Calculations on macedonite (PbTiO3) (external pressure of 4 GPa) with PET-MAD-S 1.6 (machine-learned potential) yield a cell volume per atom of 12 Å^3/atom. In experiments on PbTiO3 (P4mm) at ambient pressure, the volume is 12.62 Å³/atom (298 K, diffraction). Calculations on wurtzite AlSb (space group P63mc) (-2.25% biaxial strain in the (10-10) plane) with DFT (LDA) yield a cell volume per atom of 28 Å^3/atom. Measurements on unstrained AlSb (F-43m) find a volume of 28.86 Å³/atom (diffraction). With PET-OMat-S (machine-learned potential), we obtain for Mo7CrN8 (space group Cm, No. 8) (-1% (001) biaxial strain) a cell volume per atom of 10 Å^3/atom. With DFT-PBE, we obtain for ZrGe3O8 (space group P-4m2, No. 115) a cell volume per atom of 12 Å^3/atom.